DFT results

r2SCAN+rVV10 run on hexagonal Na₃Sb [P6₃/mmc] finished: volume = 28.6 Å³ per atom; vs observed: volume = 29.48 Å³/atom (diffraction)
GGA-PBE run on LaNi₃In₆ [Pmmn] finished: lattice constant a = 4.412 Å, lattice constant b = 7.654 Å, lattice constant c = 12.20 Å; vs observed: a = 4.388, b = 7.574, c = 12.11 Å (on the paper's own axes)
GGA-PBEsol run on SiGeO₄ [Cmmm] (remark: without LO-TO splitting) finished: highest zone-center phonon = 872 cm⁻¹
GGA-PBE run on Sn₃GeO₈ [Pmmm], +1.5% shear strain between [001] and [010] finished: hole mass (harmonic mean over directions) = 1.812 m_e, energy relative to the unstrained cell = 0.316 meV/atom, shear stress = 0.578 GPa
GGA-PBE run on BaSrTi₂Se₆ [P4/mmm], at 2 GPa (remark: doubtful) finished: density of states within about 0.2 eV of the Fermi level = 0.323 states/eV per atom
GGA-PBEsol run on In₂NiF₄ [I4/mmm] (remark: not the ground state) finished: formation energy = -1.56 eV per atom
PET-MAD-S 1.6 (machine-learned potential) run on GeSi₃O₈ [C2], -0.5% uniaxial strain along [010] finished: energy relative to the unstrained cell = 0.051 meV/atom, uniaxial stress, positive in tension = -0.235 GPa
MACE-MPA-0 (machine-learned potential) run on NbTiSi₄ [C2/m] finished: bulk modulus = 161 GPa
PET-MAD-S 1.6 (machine-learned potential) run on Lu₆ZnSnC₂ [P4/mmm] finished: lowest optical phonon at the zone centre (negative if imaginary) = 61.67 cm⁻¹
r2SCAN meta-GGA run on T1-phase NaNbO₃ [Cmcm] finished: formation energy = -2.79 eV per atom; vs observed: NaNbO3 (Pbcm): formation enthalpy = -1315.9 kJ/mol (298 K)
SevenNet-0 (machine-learned potential) run on HfTiC₂ [R3̄m] finished: volume = 11.4 Å³ per atom
DFT-LDA run on MgZnSi2As4 [I-4], -3.6% uniaxial strain along [110] (remark: doubtful) finished: electron effective mass = 0.18 electron masses